DFT results

- tetragonal Al5P4Sb (I-4), -3% biaxial strain in the (001) plane: MGGAC calculated lowest direct band-gap energy E_dir 2.101 eV
- tetragonal SnSi3 (P-4m2), at 2 GPa: DFT-HSE06 calculated lowest direct band-gap energy E_dir 1.031 eV
- monoclinic Si2SnGe (Cc), -1% uniaxial strain along [001]: DFT-HSE06 calculated lowest direct band-gap energy E_dir 0.996 eV, energy relative to the unstrained structure 0.991 meV/atom, stress along the uniaxial loading direction (positive for tension) -1.325 GPa
- tetragonal Ga2AsSb (P-4m2), +1.5% biaxial strain in the (001) plane: B1WC calculated lowest direct band-gap energy E_dir 0.587 eV [measured: unstrained GaAs0.5Sb0.5 (alloy, F-43m): band gap 0.81 eV]
- tetragonal Ti2Si3C5 (I-4m2): DFT-HSE06 calculated lowest direct band-gap energy E_dir 1.161 eV, orientationally averaged effective hole mass (harmonic average) 0.648 m_e
- orthorhombic YCuHfS4 (Imma): DFT-HSE06 calculated lowest direct band-gap energy E_dir 0.989 eV
- SnGe3Si8 (P3m1): DFT (LDA) (remark: doubtful: the gap is so narrow that the bands may be crossed or inverted) calculated lowest direct band-gap energy E_dir 0.353 eV
- rhombohedral Y6MoO12 (R-3): DD-RSH-CAM+SOC calculated lowest direct band-gap energy E_dir 4.849 eV
- Sr2PbO4-type Cd2SnO4, -1.2% biaxial strain in the (100) plane: DFT-HSE06 calculated lowest direct band-gap energy E_dir 2.159 eV, energy relative to the unstrained structure 2.861 meV/atom, mean in-plane stress σ_∥ (positive = tensile) -3.062 GPa
- cotunnite (PbCl2) (Pnma): DFT-HSE06 calculated lowest direct band-gap energy E_dir 4.990 eV [measured: band gap 4.86 eV (orthorhombic, 5 K, from n=1 and n=2 excitons, assumed hydrogenic, exciton series)]
- trigonal ScInN2 (P-3m1): GW (G₀W₀@HSE06) calculated lowest direct band-gap energy E_dir 2.353 eV
- trigonal CsKLi2Te2 (P-3m1): DFT-HSE06 calculated lowest direct band-gap energy E_dir 3.324 eV
- monoclinic CaMoO4 (P2_1/c): DFT-HSE06 calculated lowest direct band-gap energy E_dir 6.198 eV [measured: CaMoO4 (I41/a): band gap 4.76 eV (single crystal, optical absorption edge)]
- rhombohedral Cs2SnHgBr6 (R-3): mTASK calculated lowest direct band-gap energy E_dir 1.512 eV
- tetragonal Cd2ZnSeTe2 (I-4m2), +2.4% shear strain between [001] and [100]: DFT-HSE06 calculated lowest direct band-gap energy E_dir 1.452 eV, energy relative to the unstrained structure 1.367 meV/atom, σ_shear 0.588 GPa
- monoclinic MgAl2GeN4 (Pm): DFT (LDA) calculated lowest direct band-gap energy E_dir 2.296 eV
- orthorhombic B5N3PAs (Imm2), at 6 GPa: PBEsol+D3(BJ) calculated lowest direct band-gap energy E_dir 0.296 eV
- TlSbF4 (C2), on the lattice of TlAsF4: r2SCANh calculated lowest direct band-gap energy E_dir 4.841 eV
- trigonal CsYHgBr6 (P312), at 1 GPa: evGW@r2SCAN calculated lowest direct band-gap energy E_dir 4.770 eV
- K2NaLiSSe (Pmm2): DFT-r2SCAN calculated lowest direct band-gap energy E_dir 3.125 eV
- NaAuGeSe2 (P2/c): AM05 calculated lowest direct band-gap energy E_dir 1.543 eV
- tetragonal MgC2 (P4_2/mnm): DFT (LDA) calculated lowest direct band-gap energy E_dir 2.641 eV
- tetragonal Zn2PAt (I-42d): N12-SX calculated lowest direct band-gap energy E_dir 2.266 eV
- rhombohedral Pb3CdSTe3 (R3m): DFT-PBEsol calculated lowest direct band-gap energy E_dir 0.598 eV